Q: What does SOGGA give for the (0001) surface plane of Al2Ga2Co3 (R-3m) (12.8 Å thick layer)?
A: The surface energy is 1.70 J/m2.

Task: estimate the r2SCAN+SOC result for the (100) surface plane of AgLaSrSe3 (P2_1/m) (15.3 Å thick layer) (remark: doubtful: it includes the strain energy of another functional's geometry).
Answer: surface energy 0.73 J/m2

Q: What does DFT-LDA give for Cu substituting for Ni in IrRhNi2Al4 (P4/mmm) (1 in 8)?
A: The density of states within about 0.4 eV of the Fermi level is 0.382 states/eV per atom.

Q: What does MACE-MPA-0 (machine-learned potential) give for MgCoSn (P4/nmm)?
A: The shear modulus (Hill average) is 18.31 GPa, the Young's modulus (Hill average) is 50.59 GPa, the elastic constant C11 is 126.8 GPa, the elastic constant C12 is 24.82 GPa, the elastic constant C13 is 49.36 GPa and the elastic constant C33 is 146.5 GPa.

Q: What does PET-OMat-S (machine-learned potential) give for the (10-10) surface plane of IrRu (P-3m1) (9.4 Å thick layer)?
A: The surface energy is 2.67 J/m2.

Q: What does r2SCAN meta-GGA give for the (100) surface plane of Cu4Co3 (I4mm) (6.2 Å thick layer)?
A: The surface energy is 2.12 J/m2.

Q: What does r2SCAN meta-GGA give for TlLi2Cl3 (P-4m2)?
A: The hole mass (harmonic mean over directions) is 1.681 m_e, the shear modulus (Hill average) is 10.49 GPa, the Young's modulus (Hill average) is 27.85 GPa, the elastic constant C11 is 45.61 GPa, the elastic constant C12 is 13.57 GPa and the elastic constant C13 is 21.45 GPa.

Q: What does r2SCAN+D3(BJ) give for the (001) surface plane of ordered Sn0.5Ge0.5O2 (C2/m) (22.3 Å thick layer)?
A: The calculated smallest direct gap is 3.065 eV.

Task: estimate the vdW-DF3-opt2 result for the (110) surface plane of CrTa8 (I4/mmm) (13.8 Å thick layer).
Answer: density of states within about 0.2 eV of the Fermi level 1.305 states/eV per atom

Task: estimate the GGA-PBEsol result for vanadium(III) oxyfluoride (P4_12_12).
Answer: density of states within about 0.4 eV of the Fermi level 0.644 states/eV per atom, spin polarisation near the Fermi level 99.98 % and largest spin moment on one atom 1.585 μB

Task: estimate the r2SCAN+rVV10+SOC result for a 2D sheet of rhenium ditelluride (P-1) (layer count 2).
Answer: calculated band gap 0.78 eV

Task: estimate the r2SCAN meta-GGA result for AgIrRu6 (P4/mmm).
Answer: density of states within about 0.4 eV of the Fermi level 1.132 states/eV per atom

Task: estimate the GGA-PBEsol result for the neutral H interstitial in RhBa2 (P-3m1) (27-atom supercell, Ba-rich conditions).
Answer: defect formation energy -0.96 eV

Q: What does GGA-PBEsol give for the (100) surface plane of InCuNi2 (I-4m2) (3.7 Å thick layer)?
A: The surface energy is 1.57 J/m2.

Task: estimate the HSE06 hybrid DFT result for the (11-20) surface plane of Co7Fe (P-6m2) (6.1 Å thick layer).
Answer: calculated band gap 0.00 eV

Q: What does r2SCAN meta-GGA give for neutral In on the Ga site in famatinite-type In0.75Ga0.25As (32-atom host supercell, chemical potentials taken from the elemental phases)?
A: The defect formation energy is 0.15 eV.

Q: What does r2SCAN+D3(BJ) give for monoclinic GaTe (C2/m)?
A: The lattice constant a is 17.61 Å, the lattice constant b is 4.088 Å, the lattice constant c is 10.59 Å and the β of the conventional cell is 105.7 °.
In the lab, it shows a = 17.404, b = 4.077, c = 10.456 Å (on the paper's own axes).

Task: estimate the HISS+SOC result for a 2D sheet of Sb2SSeI2 (Pm) (layer count 3) (remark: doubtful).
Answer: electron affinity 4.64 eV

Task: estimate the GGA-PBEsol result for a Ge-on-Si substitution in V4SiSb2 (C2/c) (substituted fraction x = 1/4).
Answer: substitution energy 1.02 eV

Task: estimate the HSEsol result for the (100) surface plane of Sb5Se5S2 (C2/m) (13.1 Å thick layer) (remark: doubtful).
Answer: work function 4.41 eV

Q: What does PET-MAD-S 1.6+D3(BJ) (machine-learned potential) give for GaCaLiF6 (P312)?
A: The elastic constant C44 is 51.06 GPa, the Poisson's ratio (Hill average) is 0.282, the longitudinal speed of sound in a polycrystal is 5.848 km/s, the transverse speed of sound in a polycrystal is 3.223 km/s and the elastic Debye temperature is 468.0 K.

Task: estimate the GGA-PBEsol result for Ga3NAsSb (Cm).
Answer: volume 19.8 Å³/atom

Q: What does GGA-PBEsol give for the (11-20) surface plane of Ag2AuPt (R-3m) (7.0 Å thick layer) (remark: doubtful)?
A: The density of states within about 0.2 eV of the Fermi level is 0.387 states/eV per atom.

Task: estimate the r2SCAN meta-GGA result for the (001) surface plane of InCuAu3 (P2_1/c) (4.2 Å thick layer).
Answer: density of states within about 0.2 eV of the Fermi level 0.270 states/eV per atom